DFT results

Al2GaRu2Pt in Cmmm, orthorhombic, at 7.5 GPa
functional: GGA-PBE
density of states at the Fermi energy: 0.212 states/eV per atom

Mo2Co3Pt3 in Pmmm
functional: RPBE
density of states at the Fermi energy: 1.212 states/eV per atom
spin polarisation near the Fermi level: 24.50 %
max. atomic spin moment m_s: 0.748 Bohr magnetons

CoNiGeSi in P21, -1% biaxial strain in the (100) plane
functional: GGA-PBE
density of states at the Fermi energy: 0.482 states/eV per atom
E(ε) − E(0): 1.932 meV atom⁻¹
mean in-plane stress σ_∥ (positive = tensile): -2.465 GPa

NbSTe in P-6m2, hexagonal
functional: DFT-LDA
density of states at the Fermi energy: 1.374 states/eV per atom

Bi2SbS3 in P-3m1, trigonal, at 1 GPa
functional: DFT-LDA
remark: doubtful
density of states at the Fermi energy: 0.510 states/eV per atom

Sn2CGe in P-4m2, tetragonal, at 1.5 GPa
functional: DFT-LDA
density of states at the Fermi energy: 0.082 states/eV per atom

VBiPb2O6 in P4/mmm, tetragonal, at 6 GPa
functional: GGA-PBEsol
remark: not the ground state; doubtful
density of states at the Fermi energy: 0.221 states/eV per atom

NiS in Fm-3m, +1% biaxial strain in the (001) plane, other dimensions held
functional: WC
density of states at the Fermi energy: 0.668 states/eV per atom
mean Fermi speed: 6.823 10⁵ m/s

B2 MnV, -3% biaxial strain in the (001) plane
functional: GGA-PBE
density of states at the Fermi energy: 0.350 states/eV per atom
mean Fermi speed: 5.094 10⁵ m/s
E(ε) − E(0): 39.02 meV atom⁻¹
mean in-plane stress σ_∥ (positive = tensile): -17.70 GPa

Al2CuRu in P4/mmm, tetragonal
functional: GGA-PBE
density of states at the Fermi energy: 0.306 states/eV per atom
mean Fermi speed: 6.534 10⁵ m/s

CuTi in P-6m2, hexagonal
functional: vdW-DF-cx
density of states at the Fermi energy: 1.092 states/eV per atom
mean Fermi speed: 2.959 10⁵ m/s

AlInCu2Fe2 in P-6m2, hexagonal, at 2.5 GPa
functional: PW91
density of states at the Fermi energy: 0.999 states/eV per atom
spin polarisation near the Fermi level: -64.77 %
max. atomic spin moment m_s: 2.272 Bohr magnetons

Al2Hf4CO in P-3m1, trigonal
functional: GGA-PBE
density of states at the Fermi energy: 0.436 states/eV per atom

AgAu7 in Pmmm, orthorhombic, -0.75% uniaxial strain along [001]
functional: PBE+D3(BJ)+SOC
density of states at the Fermi energy: 0.304 states/eV per atom

NbTi3Si2Ge2 in Pm, +3% biaxial strain in the (001) plane, other dimensions held
functional: r²SCAN+D3(BJ)
density of states at the Fermi energy: 0.591 states/eV per atom

TaTi in R-3m, rhombohedral
functional: revPBE
density of states at the Fermi energy: 1.475 states/eV per atom
mean Fermi speed: 4.317 10⁵ m/s

awaruite (Ni3Fe), +1.5% uniaxial strain along [001], other dimensions held
functional: optB88-vdW
density of states at the Fermi energy: 0.804 states/eV per atom
spin polarisation near the Fermi level: -62.81 %
max. atomic spin moment m_s: 2.855 Bohr magnetons
E(ε) − E(0): 2.192 meV atom⁻¹
uniaxial normal stress (compression negative): 4.054 GPa
observed: unstrained Ni3Fe (Pm-3m): ordered moment = 2.75 μB (for Fe, neutron diffraction)

CSi3 in R3m, rhombohedral
functional: PW91
density of states at the Fermi energy: 0.211 states/eV per atom
mean Fermi speed: 7.965 10⁵ m/s

Al4Ir3 in C2/m, monoclinic, on the lattice of Ni3Al4
functional: PBE+rVV10L
remark: doubtful: a control may not isolate what it is meant to, or may not be quite as described
density of states at the Fermi energy: 0.389 states/eV per atom

K2WCl6 in Fm-3m, at 1 GPa
functional: PBE+D3(BJ)-ATM
density of states at the Fermi energy: 1.233 states/eV per atom

PbSiGe2 in P3m1, +1.5% biaxial strain in the (0001) plane
functional: r2SCAN meta-GGA
density of states at the Fermi energy: 0.194 states/eV per atom

MoN in P63/mmc, +1% biaxial strain in the (0001) plane
functional: GGA-PBEsol
density of states at the Fermi energy: 0.387 states/eV per atom
E(ε) − E(0): 4.336 meV atom⁻¹
mean in-plane stress σ_∥ (positive = tensile): 7.292 GPa

HfFeSe in F-43m, +2.4% uniaxial strain along [111]
functional: rSCAN
density of states at the Fermi energy: 0.035 states/eV per atom

InGaSe3 in P63/mmc, on the lattice of InGaS3
functional: PBE+D3(BJ)
density of states at the Fermi energy: 0.029 states/eV per atom